Simulation summary

## LaBiS (lanthanum bismuth sulfide) [P4/nmm, no. 129]
vdW-DF3-opt2 results
remark: doubtful: it includes the strain energy of another functional's geometry
formation energy from the elements: -1.60 eV/atom

## VMo₂TaSe₈ (vanadium molybdenum tantalum selenide) [P3m1, no. 156]
HSE06 results
calculated energy gap: 0.00 eV

## hexagonal Laves phase Mn2Co3Ge [P63/mmc]
PET-OMat-S (machine-learned potential) results
G_VRH: 44.01 GPa
Young's modulus (Voigt–Reuss–Hill average): 119.0 GPa
elastic modulus C11: 198.4 GPa
elastic modulus C12: 121.8 GPa
elastic modulus C13: 82.99 GPa
elastic modulus C33: 240.0 GPa

## Bi₅As₄Te [Immm, no. 71], at 1 GPa
SevenNet-l3i5 (machine-learned potential) results
average volume per atom: 28.3 Å3/atom

## Pb5CdSeTe5 [P3m1], on the lattice of Pb5ZnSeTe5
HSE06 results
average nearest-neighbor distance ⟨dNN⟩: 3.100 Å
average Cd-site bond length (6 nearest neighbors): 3.029 Å

## Nb₃SnGe₅ (niobium tin germanide) [C2, no. 5]
MACE-MPA-0 (machine-learned potential) results
formation energy from the elements: -0.29 eV/atom

## ScSF [Pmmn, no. 59]
GW (G₀W₀@HSE06) results
calculated energy gap: 3.96 eV

## Ca₂ZrO₂Se₂ [I4/mmm, no. 139]
GGA-PBEsol results
average volume per atom: 18.6 Å3/atom

## Y₃GaSe₂ (yttrium gallium selenide) [Immm, no. 71]
r²SCAN results
average volume per atom: 24.6 Å3/atom

## La-Ni-Al compound LaNi₂Al₅ [Immm, no. 71]
r²SCAN results
N(E) within ~0.2 eV of EF: 0.313 states/eV per atom

## MnFe₅CoGe (manganese iron cobalt germanide) [P2/m, no. 10]
BEEF-vdW results
magnetization M: 1.94 Bohr magnetons per atom

## Rb₂MnBr₄ (rubidium manganese bromide) [I4/mmm, no. 139]
HSE06 results
remark: not the ground state
a: 5.398 Å
cell length c: 17.05 Å
density: 3.646 g/cc
average nearest-neighbor distance ⟨dNN⟩: 2.906 Å

## ZrTaSTe3 [P3m1]
optB88-vdW results
average volume per atom: 26.9 Å3/atom

## Mg₂LuWO₆ (magnesium lutetium tungsten oxide) [R3, no. 146]
vdW-DF-cx results
calculated energy gap: 0.00 eV

## D88 Mn₅Ge₃, -2.4% biaxial strain in the (0001) plane
PBEsol+DMFT results
calculated energy gap: 0.00 eV
expt.: unstrained Mn5Ge3 (P63/mcm): band gap 0 eV (metallic, no gap)

## Y-In compound Y₃In₅ [Cmmm, no. 65]
r²SCAN results
density: 6.807 g/cc
average nearest-neighbor distance ⟨dNN⟩: 3.217 Å
a: 9.145 Å
unit-cell parameter b: 9.468 Å
cell length c: 4.738 Å
average Y-site bond length (12 nearest neighbors): 3.323 Å

## ZnNbVO₆ (zinc niobium vanadium oxide) [Cm, no. 8]
HSE06 results
formation energy from the elements: -2.36 eV/atom

## Mn-Au-Ag compound MnAu₆Ag₂ [C2/m, no. 12]
GGA-PBEsol results
average volume per atom: 16.6 Å3/atom

## BaAl₂ZrO₆ (barium aluminum zirconium oxide) [R3̄, no. 148]
r²SCAN results
formation energy from the elements: -3.36 eV/atom

## ordered Cd₀.₅Hg₀.₅S [P4/mmm, no. 123]
GGA-PBEsol results
bulk modulus B: 83 GPa

## Cr-Mn compound CrMn₃ [Pm3̄m, no. 221]
MEAM (force field) results
polycrystalline P-wave velocity: 5.271 km/s
shear sound speed (polycrystalline): 2.368 km/s
θD from the mean sound velocity: 343.1 K

## TaAs (tantalum arsenide) [I4₁md, no. 109]
PET-OMat-S (machine-learned potential) results
lowest ω_opt(Γ) (< 0 if imaginary): 122.4 cm⁻¹

## CdSc₄P₄Se [R3m, no. 160]
PET-MAD-S 1.6 (machine-learned potential) results
bulk modulus B: 66 GPa

## V₄ZnC₂As [P6̄m2, no. 187]
PET-OMat-S (machine-learned potential) results
formation energy from the elements: -0.46 eV/atom

## Pd₂Ge (palladium germanide) [P6₃/mmc, no. 194], on the lattice of Pd2Sn
AM05 results
N(E) within ~0.2 eV of EF: 0.625 states/eV per atom

## antiperovskite Fe₃CuN
r2SCAN+SOC results
N(E) within ~0.2 eV of EF: 0.651 states/eV per atom
maximum local spin moment: 2.702 μB
largest magnitude of the atomic orbital moment μL: 0.059 μB

## Zr3Au3Zn3Al2Ga [P-1], on the lattice of Ti3Au3Zn3Al2Ga
HSE06 results
calculated energy gap: 0.00 eV

## TiNb11 [Cmmm]
PET-OMat-S (machine-learned potential) results
remark: without LO-TO splitting
ω_max(Γ): 216 cm⁻¹

## ordered Hf₂IrAs₀.₇₅P₀.₂₅ [Cm, no. 8], on the lattice of Hf8Ni4As3P
r²SCAN results
calculated energy gap: 0.00 eV

## ordered CdSe₀.₅S₀.₂₅Te₀.₂₅ [Cm, no. 8]
PET-OMat-S (machine-learned potential) results
average volume per atom: 30.5 Å3/atom

## ordered Al₀.₅Ga₀.₅Se [Cm, no. 8]
rVV10 results
average electron effective mass: 0.12 m_0

## Ti-Ir-Bi compound Ti₆IrBi [Pm3̄, no. 200], at 6 GPa
r2SCAN+SOC results
calculated energy gap: 0.00 eV